Calculated properties

SOGGA gives monoclinic HgPbSn₂S₃Se in Pm a softest optical mode frequency at q = 0 (negative if unstable) of 26.73 cm^-1.

r2SCAN gives tetragonal Au₃AgNi₂ in P4/mmm a softest optical mode frequency at q = 0 (negative if unstable) of 55.85 cm^-1.

When ZnSe (F-43m) is measured, the thermal conductivity is 0.19 W/(cm K) (298 K). When ZnSe (cubic, F-43m) is measured, the thermal conductivity is 18 W/(m K) (single crystal). PBEsol predicts that rhombohedral ZnSe in R3m has a softest optical mode frequency at q = 0 (negative if unstable) of 35.87 cm^-1, a mean κ_lat (T = 300 K) of 15.00 W/m-K, a lattice thermal conductivity perpendicular to the c axis at 300 K of 15.29 W/m-K and an average lattice thermal conductivity of the isotopically pure crystal at 300 K of 15.67 W/m-K.

Experiment gives unstrained LuTaO4 (M'-type fergusonite, P2/a, P2/c) an electronic permittivity of 4.18 (ceramic, 300 K, infrared reflectivity fit). PBEsol predicts that M-type LuTaO4 in C2/c (-0.5% uniaxial strain along [001]) has a softest optical mode frequency at q = 0 (negative if unstable) of 102.7 cm^-1, a mean clamped-ion dielectric constant of 4.821 and a static refractive index n(0) averaged over directions of 2.196.

r2SCAN predicts that ZrGe in Cmcm (+3% biaxial strain in the (001) plane, other dimensions held) has a softest optical mode frequency at q = 0 (negative if unstable) of 88.99 cm^-1.

PET-OMAD-S (machine-learned potential) gives cubic LiTiRhSn in F-43m a softest optical mode frequency at q = 0 (negative if unstable) of 180.0 cm^-1, a mean κ_lat (T = 300 K) of 8.903 W/m-K and an average lattice thermal conductivity of the isotopically pure crystal at 300 K of 9.108 W/m-K.

r2SCAN gives cubic ZrFeIrIn in F-43m a softest optical mode frequency at q = 0 (negative if unstable) of 171.6 cm^-1.

As measured, BiOF (zavaritskite, P4/nmm) has a refractive index of 2.213 (at 589 nm). r2SCAN predicts that hexagonal BiOF in P6₃mc has a softest optical mode frequency at q = 0 (negative if unstable) of 50.81 cm^-1, a mean clamped-ion dielectric constant of 5.398, a static refractive index n(0) averaged over directions of 2.323 and a Δn (n_e − n_o) of 0.062.

r2SCAN gives rhombohedral Rb₂BrI in R-3m a softest optical mode frequency at q = 0 (negative if unstable) of 58.51 cm^-1.

PET-OMat-S (machine-learned potential) gives Mg3Pd2CuGa3 in P-62m a softest optical mode frequency at q = 0 (negative if unstable) of 95.04 cm^-1.

PET-OMat-S (machine-learned potential) gives orthorhombic Ge₃Si₃C₂ in Pmm2 a softest optical mode frequency at q = 0 (negative if unstable) of 88.94 cm^-1.

r2SCAN predicts that cubic perovskite RbCaCl₃ has a softest optical mode frequency at q = 0 (negative if unstable) of 22.90 cm^-1.

CHGNet 0.3.0 (machine-learned potential) predicts that FeAsSiO in P4mm (remark: not the ground state; doubtful: it relaxed to a cell whose proportions differ from the given one's by over 8%) has a softest optical mode frequency at q = 0 (negative if unstable) of -32.97 cm^-1.

HSE06 predicts that orthorhombic Cd₅Hg₂S₆Se in Imm2 (-2% uniaxial strain parallel to [100]) has a softest optical mode frequency at q = 0 (negative if unstable) of 22.89 cm^-1.

r2SCAN gives cubic ScAgCd₂ in Fm-3m (biaxially strained by +0.8% in the (111) plane) a softest optical mode frequency at q = 0 (negative if unstable) of 99.00 cm^-1.

r2SCAN predicts that tetragonal Ba₂HfSe₄ in I4/mmm (biaxially strained by +0.5% in the (001) plane) has a softest optical mode frequency at q = 0 (negative if unstable) of 30.96 cm^-1.

r2SCAN predicts that L12 Pt3Ag in Pm-3m (+2.4% biaxial strain in the (001) plane) has a softest optical mode frequency at q = 0 (negative if unstable) of 100.1 cm^-1.

In the lab, SiC (P63mc) shows an electronic permittivity of 6.7 (6H, 300 K), a refractive index of 2.6 (6H, visible range) and a size of the birefringence of 0.043 (6-layer polytype, at 589 nm, Thibault's sodium-light value). r2SCAN predicts that 6H-SiC has a softest optical mode frequency at q = 0 (negative if unstable) of 147.0 cm^-1, a mean clamped-ion dielectric constant of 6.608, a static refractive index n(0) averaged over directions of 2.571 and a Δn (n_e − n_o) of 0.039.

HSEsol predicts that hexagonal Y₂Ag₂Te in P-6m2 (at the lattice parameters of Y₂Cu₂Te) has a softest optical mode frequency at q = 0 (negative if unstable) of -86.86 cm^-1.

HSE06 predicts that tetragonal HfAu₂In in P4/mmm has a softest optical mode frequency at q = 0 (negative if unstable) of 49.08 cm^-1.

BEEF-vdW gives rhombohedral Sn₃N₄ in R-3m a softest optical mode frequency at q = 0 (negative if unstable) of -90.75 cm^-1.

SevenNet-l3i5 (machine-learned potential) gives trigonal Li₆OTe₂ in P-3m1 a softest optical mode frequency at q = 0 (negative if unstable) of 75.16 cm^-1.

PET-OMat-S (machine-learned potential) gives orthorhombic BaSrZn₄ in Immm a softest optical mode frequency at q = 0 (negative if unstable) of 36.53 cm^-1.

r2SCAN predicts that tetragonal CdIn₂SiN₄ in I-42m (at 10 gigapascals) has a softest optical mode frequency at q = 0 (negative if unstable) of 120.6 cm^-1.